Computed values

| Formula | Space group | Case | Method | Remark | Result | observed |
|---|---|---|---|---|---|---|
| LiCo2SbSe4 | I-42m | -0.5% biaxial strain in the (001) plane | r2SCAN meta-GGA | - | volume per atom 22.1 Å³ per atom | - |
| Pd3Mn | P63/mmc, hexagonal | - | r²SCAN+rVV10 | - | volume per atom 14.7 Å³ per atom | Pd3Mn (I4/mmm): volume 14.83 Å³/atom (diffraction) |
| HfMnPt2 | P4/mmm | - | MS2 | - | electronic density of states near the Fermi level (within about 0.2 eV) 0.463 states/eV per atom; mean magnitude of the group velocity on the Fermi surface 4.308 10⁵ m/s; electron spin polarization in an energy window around EF -92.13 %; largest local spin magnetic moment μ_spin 3.053 μ_B | - |
| MnSn2Se3S3 | Cm, monoclinic | (001) biaxial strain, ε = +1.5% | rVV10 | - | theoretical band gap 0.00 eV | - |
| NiCa2N2 | C2/m, monoclinic | ε_[010] = +0.5%, uniaxial | r²SCAN+rVV10 | - | electronic density of states near the Fermi level (within about 0.2 eV) 0.252 states/eV per atom; strain energy per atom 0.216 meV per atom; uniaxial stress (tension positive) 0.947 GPa | - |
| SnSi5N8 | Pm, monoclinic | sheared by +2.25% between the [010] and [001] axes | GW (G₀W₀@r²SCAN) | - | theoretical band gap 5.08 eV | - |
| InLaS2 | R-3m, rhombohedral | under 1 GPa | r²SCANh | - | theoretical smallest direct gap 2.726 eV | - |
| InGaB2As4 | Cm | - | r²SCAN-L | - | volume per atom 19.1 Å³ per atom | - |
| AlAgS2 | Pna21, orthorhombic | ε_[001] = +1.5%, uniaxial | r²SCAN+SOC | - | volume per atom 21.4 Å³ per atom | unstrained AlAgS2 (P3m1): volume 18.14 Å³/atom (diffraction) |
| IrRuO4 | Pmn21, orthorhombic | (001) biaxial strain, ε = -1.2% | DFT (PBEsol) | - | theoretical band gap 0.00 eV | - |
| TiAg2SSe2 | Cmc21, orthorhombic | - | r2SCAN meta-GGA | - | directional harmonic mean hole mass ⟨1/mh*⟩⁻¹ 0.571 m_e | - |
| NiSr2O3Br | P4/nmm, tetragonal | - | PBEsol+DMFT | - | maximum long-time d-shell magnetic moment in the paramagnetic phase 0.904 μ_B; largest unscreened (instantaneous) d-shell local moment 1.448 μ_B; mass enhancement m*/m 2.658 | - |
| CoFeTiSi | P42/mmc, tetragonal | - | DFT (PBEsol) | - | electronic density of states near the Fermi level (within about 0.4 eV) 0.743 states/eV per atom; energy relative to the ordered F-43m structure 95.68 meV per atom | - |
| Ge3Si4C3 | R3m | +3% uniaxial strain along [11-20] | PET-OMAD-S (machine-learned potential) | - | strain energy per atom 6.056 meV per atom; uniaxial stress (tension positive) 4.504 GPa | - |
| Nb6FeBi2 | P-62m | - | HSE06 hybrid DFT | - | lowest zone-center optical phonon frequency (negative if imaginary) -35.66 cm⁻¹ | - |
| cubic WO3 | - | - | HSE06 hybrid DFT | - | unit-cell edge length a 3.790 Å; crystal density 7.072 g/cm3; mean nearest-neighbour (NN) spacing 1.895 Å; minimum first-shell distance around W 1.895 Å; largest W–ligand distance in the first coordination shell 1.895 Å | a = 3.772 Å (powder); WO3 (P21/c): density 7.16 g/cm³ (crystalline, approximate) |
| CdMnTi2C | P4/mmm, tetragonal | - | DFT (PBEsol) | - | θD from the mean sound velocity 513.9 K | - |
| Mo3Cr3Si2 | R-3, rhombohedral | uniaxial strain ∥ [1-100]: +2%, transverse dimensions constant | r2SCAN meta-GGA | - | mean nearest-neighbour (NN) spacing 2.376 Å; minimum first-shell distance around Mo 2.381 Å; largest Mo–ligand distance in the first coordination shell 2.969 Å | - |
| TlIH6 | R-3m, rhombohedral | - | r2SCAN meta-GGA | - | lowest zone-center optical phonon frequency (negative if imaginary) -1748 cm⁻¹ | - |
| Ni9AuSn2 | P4/mmm | on the lattice of Ni9InSn2 | DFT (PBEsol) | - | net magnetic moment μ 0.14 μB per atom | - |
| Ga4Li3RbH4 | Pm, monoclinic | - | r2SCAN meta-GGA | doubtful | mean nearest-neighbour (NN) spacing 1.894 Å | - |
| CdH2 | Pbcn | - | vdW-DF-C09 | - | K0 58 GPa | - |
| ZnZr5 | P4/mmm, tetragonal | - | DFT (PBEsol) | - | volume per atom 20.9 Å³ per atom | - |
| InHOSe | P21/m | - | MS2 | - | volume per atom 17.0 Å³ per atom | - |